InPd2Li (Fm-3m) by r2SCAN meta-GGA => crystallographic density Dx 8.949 g cm⁻³, mean nearest-neighbour distance 2.722 angstrom, lattice parameter along the a axis 6.286 angstrom, Li-site bond length averaged over the 8 nearest neighbours 2.722 angstrom
WTl2Cl6 (Fm-3m) by r2SCAN meta-GGA => crystallographic density Dx 5.635 g cm⁻³, mean nearest-neighbour distance 2.611 angstrom, lattice parameter along the a axis 9.828 angstrom, W-site bond length averaged over the 6 nearest neighbours 2.364 angstrom; vs measured: a = 9.87 Å (K2PtCl6 type)
Rb4Cs2OTe2 (C2/m) by r2SCAN meta-GGA => crystallographic density Dx 4.135 g cm⁻³, mean nearest-neighbour distance 3.000 angstrom, lattice parameter along the a axis 13.83 angstrom, lattice parameter b 8.029 angstrom, c lattice constant 6.360 angstrom, β (conventional cell) 92.24 degrees
MnCsAs (P4/nmm) by rVV10 (remark: not the ground state) => crystallographic density Dx 4.612 g cm⁻³, mean nearest-neighbour distance 2.808 angstrom, lattice parameter along the a axis 3.957 angstrom, c lattice constant 12.08 angstrom, Cs-site bond length averaged over the 12 nearest neighbours 3.882 angstrom; vs measured: a = 4.417 Å (powder, 10 K, neutron diffraction)
ordered CsCdBr0.5Cl2.5 (Cm) by r2SCAN meta-GGA => crystallographic density Dx 4.123 g cm⁻³, mean nearest-neighbour distance 2.833 angstrom, lattice parameter along the a axis 14.45 angstrom, lattice parameter b 4.042 angstrom, c lattice constant 10.31 angstrom, β (conventional cell) 90.31 degrees
Mg2GaGe (R3m) by r2SCAN meta-GGA => crystallographic density Dx 3.729 g cm⁻³, mean nearest-neighbour distance 2.675 angstrom, lattice parameter along the a axis 4.430 angstrom, c lattice constant 15.01 angstrom, Mg-site bond length averaged over the 7 nearest neighbours 2.864 angstrom
Ag2AuCd5 (Immm) by r2SCAN meta-GGA => crystallographic density Dx 10.53 g cm⁻³, lattice parameter along the a axis 6.245 angstrom, lattice parameter b 6.247 angstrom, c lattice constant 7.882 angstrom, average distance between Cd and its 12 nearest neighbours 3.014 angstrom
TaCu2Al (P4/mmm) by r2SCAN meta-GGA => crystallographic density Dx 10.12 g cm⁻³, mean nearest-neighbour distance 2.574 angstrom, lattice parameter along the a axis 2.869 angstrom, c lattice constant 6.676 angstrom, Cu-site bond length averaged over the 13 nearest neighbours 2.731 angstrom
Ga2CaO4 (Fd-3m) by r2SCAN meta-GGA => crystallographic density Dx 4.932 g cm⁻³, mean nearest-neighbour distance 2.043 angstrom, lattice parameter along the a axis 8.688 angstrom, Ca-site bond length averaged over the 4 nearest neighbours 2.160 angstrom
ordered GeAs0.5P0.5 (I4_1md) by r2SCAN meta-GGA => crystallographic density Dx 5.462 g cm⁻³, mean nearest-neighbour distance 2.430 angstrom, lattice parameter along the a axis 5.123 angstrom, c lattice constant 11.64 angstrom, average distance between P and its 5 nearest neighbours 2.560 angstrom, average distance between As and its 5 nearest neighbours 2.583 angstrom
Y3Cu3SeS5 (P31m) by DFT (PBEsol) => crystallographic density Dx 4.277 g cm⁻³, mean nearest-neighbour distance 2.420 angstrom, lattice parameter along the a axis 7.232 angstrom, c lattice constant 5.971 angstrom, Y-site bond length averaged over the 4 nearest neighbours 2.580 angstrom
Pt4CrHf (Pmmm) by DFT (PBEsol) (remark: not the ground state) => crystallographic density Dx 18.29 g cm⁻³, mean nearest-neighbour distance 2.728 angstrom, lattice parameter along the a axis 2.864 angstrom, lattice parameter b 3.780 angstrom, c lattice constant 8.476 angstrom, Cr-site bond length averaged over the 12 nearest neighbours 2.752 angstrom
Ca6PdSb2Au3 (Immm) by r2SCAN meta-GGA => crystallographic density Dx 6.461 g cm⁻³, mean nearest-neighbour distance 3.080 angstrom, lattice parameter along the a axis 5.114 angstrom, lattice parameter b 7.413 angstrom, c lattice constant 16.02 angstrom, average distance between Pd and its 8 nearest neighbours 3.147 angstrom
Ir2Nb (I4/mmm) by r2SCAN meta-GGA => crystallographic density Dx 16.72 g cm⁻³, mean nearest-neighbour distance 2.716 angstrom, lattice parameter along the a axis 3.353 angstrom, c lattice constant 8.433 angstrom, Ir-site bond length averaged over the 10 nearest neighbours 2.773 angstrom
AuInPd2 (P4/mmm) by r2SCAN meta-GGA => crystallographic density Dx 12.99 g cm⁻³, mean nearest-neighbour distance 2.795 angstrom, lattice parameter along the a axis 3.367 angstrom, c lattice constant 5.912 angstrom, Pd-site bond length averaged over the 13 nearest neighbours 2.957 angstrom
Zn5MgSSe5 (Cm) by HSE06 hybrid DFT => crystallographic density Dx 4.836 g cm⁻³, mean nearest-neighbour distance 2.413 angstrom, lattice parameter along the a axis 7.100 angstrom, lattice parameter b 11.48 angstrom, c lattice constant 6.572 angstrom, β (conventional cell) 94.29 degrees
Al2PdHf (P4/mmm) by r2SCAN meta-GGA => crystallographic density Dx 8.530 g cm⁻³, mean nearest-neighbour distance 2.850 angstrom, lattice parameter along the a axis 4.061 angstrom, c lattice constant 4.000 angstrom, Al-site bond length averaged over the 12 nearest neighbours 2.857 angstrom
Sn2TiSe6 (P-31m) by r2SCAN+D3(BJ) => crystallographic density Dx 5.569 g cm⁻³, mean nearest-neighbour distance 2.620 angstrom, lattice parameter along the a axis 6.531 angstrom, c lattice constant 6.127 angstrom, Se-site bond length averaged over the 3 nearest neighbours 2.666 angstrom
Lu2Sc2S4BrCl3 (Fmm2) by r2SCAN+D3(BJ) => crystallographic density Dx 4.209 g cm⁻³, mean nearest-neighbour distance 2.577 angstrom, lattice parameter along the a axis 7.562 angstrom, lattice parameter b 10.35 angstrom, c lattice constant 15.21 angstrom, average distance between Br and its 2 nearest neighbours 2.724 angstrom
Sb3GaSe2S2Te2 (Cm) by rVV10 => crystallographic density Dx 5.277 g cm⁻³, mean nearest-neighbour distance 2.672 angstrom, lattice parameter along the a axis 19.66 angstrom, lattice parameter b 4.101 angstrom, c lattice constant 7.128 angstrom, β (conventional cell) 92.43 degrees
Ge2GaSbSe5 (R3m) by rVV10 => crystallographic density Dx 5.308 g cm⁻³, mean nearest-neighbour distance 2.715 angstrom, lattice parameter along the a axis 3.967 angstrom, c lattice constant 50.37 angstrom, Ga-site bond length averaged over the 6 nearest neighbours 2.767 angstrom
MoW2TiSi8 (Cmmm) by r2SCAN meta-GGA => crystallographic density Dx 7.538 g cm⁻³, mean nearest-neighbour distance 2.615 angstrom, lattice parameter along the a axis 6.417 angstrom, lattice parameter b 15.79 angstrom, c lattice constant 3.202 angstrom, Ti-site bond length averaged over the 10 nearest neighbours 2.624 angstrom
PtAu5 (P4/mmm) by r2SCAN meta-GGA => crystallographic density Dx 19.08 g cm⁻³, mean nearest-neighbour distance 2.867 angstrom, lattice parameter along the a axis 2.899 angstrom, c lattice constant 12.22 angstrom, Au-site bond length averaged over the 12 nearest neighbours 2.900 angstrom
Li2RuCl6 (R-3) by r2SCAN+D3(BJ) => crystallographic density Dx 2.930 g cm⁻³, mean nearest-neighbour distance 2.375 angstrom, lattice parameter along the a axis 6.145 angstrom, c lattice constant 17.04 angstrom, Ru-site bond length averaged over the 6 nearest neighbours 2.337 angstrom
In2Rb (Imma) by r2SCAN meta-GGA => crystallographic density Dx 5.137 g cm⁻³, mean nearest-neighbour distance 3.254 angstrom, lattice parameter along the a axis 5.206 angstrom, lattice parameter b 9.095 angstrom, Rb-site bond length averaged over the 14 nearest neighbours 3.855 angstrom
Hf3Sc2Zn (P4/mmm) by r2SCAN meta-GGA => crystallographic density Dx 8.940 g cm⁻³, mean nearest-neighbour distance 3.023 angstrom, lattice parameter along the a axis 3.157 angstrom, c lattice constant 12.88 angstrom, Hf-site bond length averaged over the 12 nearest neighbours 3.119 angstrom
ordered Pd2Si0.25Ge0.75 (I4mm) by r2SCAN meta-GGA => crystallographic density Dx 9.951 g cm⁻³, mean nearest-neighbour distance 2.404 angstrom, lattice parameter along the a axis 5.362 angstrom, c lattice constant 12.74 angstrom, average distance between Si and its 9 nearest neighbours 2.584 angstrom, average distance between Ge and its 9 nearest neighbours 2.620 angstrom
ScGaSeTe2 (R-3m) by r2SCAN+rVV10 => crystallographic density Dx 5.552 g cm⁻³, mean nearest-neighbour distance 2.766 angstrom, lattice parameter along the a axis 3.959 angstrom, c lattice constant 59.34 angstrom, Ga-site bond length averaged over the 6 nearest neighbours 2.794 angstrom
Ca3BBiO3 (P63/mmc) by r2SCAN meta-GGA => crystallographic density Dx 4.330 g cm⁻³, mean nearest-neighbour distance 2.006 angstrom, lattice parameter along the a axis 5.150 angstrom, c lattice constant 12.96 angstrom, Bi-site bond length averaged over the 8 nearest neighbours 3.307 angstrom
ordered Sn2.5Ge0.5Si2C (Cm) by r2SCAN meta-GGA => crystallographic density Dx 5.091 g cm⁻³, mean nearest-neighbour distance 2.178 angstrom, lattice parameter along the a axis 6.871 angstrom, lattice parameter b 11.77 angstrom, c lattice constant 6.869 angstrom, β (conventional cell) 109.5 degrees
Ru2CrV (P4/mmm) by DFT (PBEsol) => crystallographic density Dx 9.750 g cm⁻³, mean nearest-neighbour distance 2.565 angstrom, average distance between V and its 8 nearest neighbours 2.565 angstrom, average distance between Cr and its 8 nearest neighbours 2.565 angstrom
NbWS2Te2 (P-6m2) by r2SCAN+rVV10 => crystallographic density Dx 7.382 g cm⁻³, mean nearest-neighbour distance 2.605 angstrom, lattice parameter along the a axis 3.427 angstrom, c lattice constant 13.18 angstrom, Nb-site bond length averaged over the 6 nearest neighbours 2.499 angstrom